Simulation summary

LDA predicts that a sheet of Ga4Te2SeS has a calculated VBM–CBM gap of 1.53 eV.

PBE predicts that Ba2 Bi1 O6 Ta1 in Fm3̄m (in the Pb₂BiTaO₆ lattice) has a calculated VBM–CBM gap of 2.43 eV. In the lab, Ba2 Bi1 O6 Ta1 (R-3) shows a band gap of 3.2 eV (film, 40 nm, optical absorption).

PBE gives copper diselenide in Pa3̄ a calculated VBM–CBM gap of 0.00 eV. In the lab, it shows a band gap of 0 eV (a metal, no gap).

GW (G0W0@PBEsol) gives hexagonal gallium(III) phosphide a calculated VBM–CBM gap of 2.10 eV. Experiment gives GaP (wurtzite, P63mc) a band gap of 2.13 eV (nanostructure, 4 K).

GW (G0W0@PBE) gives Bi1 Ge2 In1 S5 in P3m1 a calculated VBM–CBM gap of 0.96 eV.

PBE0@PBE predicts that La3 O6 Y1 in Pm has a calculated VBM–CBM gap of 6.37 eV.

HSEsol predicts that ordered Cd₀.₅Zn₀.₅O in R3̄m (12 GPa) has a calculated VBM–CBM gap of 1.69 eV.

PBE0@PBE gives Al2 Ga1 P3 in P3m1 (-1.6% (0001) biaxial strain) a calculated VBM–CBM gap of 2.69 eV.

HSE06@PBE predicts that fluorite calcium fluoride (+0.5% (001) biaxial strain) has a calculated VBM–CBM gap of 9.13 eV. As measured, unstrained CaF2 (fluorite, Fm-3m) has a band gap of 12.2 eV (low temperature).

r²SCAN predicts that delafossite LuAgO2 in R-3m has a calculated VBM–CBM gap of 2.59 eV.

MS2 predicts that trigonal magnesium antimonide has a calculated VBM–CBM gap of 0.25 eV. In experiments on it, the band gap is 0.82 eV (hexagonal).

PBEsol gives Ba2HgTeO6 in Fm-3m (remark: doubtful) a calculated VBM–CBM gap of 0.00 eV.

GFN1-xTB (tight binding) gives S8 Ti5 in C2/m (+2.4% (001) biaxial strain) (remark: doubtful: it relaxed to a cell whose proportions differ from the given one's by over 8%) a calculated VBM–CBM gap of 0.00 eV.

LDA gives lead scandium niobate in P4/mmm a calculated VBM–CBM gap of 1.42 eV. Experimentally, Pb2ScNbO6 (alloy, Pm-3m) has a band gap of 3.2 eV (optical absorption edge).

HSE06 predicts that As1 Ba1 Cl1 Sr1 in P4/mmm has a calculated VBM–CBM gap of 0.17 eV.

LDA gives TaNbN in Cm (+4.5% biaxial strain in the (001) plane) a calculated VBM–CBM gap of 0.00 eV.

HSE06@PBE gives ordered Hf₀.₂₅Zr₀.₇₅O₂ in Amm2 (+1.5% (001) biaxial strain) a calculated VBM–CBM gap of 5.86 eV.

r²SCAN predicts that an isolated sheet of Nb1 S1 Se1 (-0.75% in-plane uniaxial strain perpendicular to the shortest lattice vector) has a calculated VBM–CBM gap of 0.00 eV.

PBEsol gives O6 Pb2 Sn1 Ti1 in P4mm (+3.6% biaxial strain parallel to (110), zero out-of-plane strain) a calculated VBM–CBM gap of 1.35 eV.

PBE predicts that praseodymium oxychloride in P4/nmm (-1.5% (001) biaxial strain) has a calculated VBM–CBM gap of 0.00 eV.

PBEsol gives Mo1 O9 W2 in Cmmm (uniaxial strain ε = -1.5% along [010]) a calculated VBM–CBM gap of 0.25 eV.

LDA gives Hf1 Pt6 Si6 in P6/mmm a calculated VBM–CBM gap of 0.00 eV.

PBE gives As2 Bi1 Cd3 N1 in P6̄m2 (1.5 GPa) a calculated VBM–CBM gap of 0.00 eV.

PBE0 predicts that delafossite ScCuO₂ in R3̄m (uniaxial strain ε = +2.4% along [0001]) has a calculated VBM–CBM gap of 4.38 eV. When unstrained ScCuO2 (3-layer polytype, R-3m) is measured, the optical gap is 3.88 eV (powder, UV-vis absorption spectra).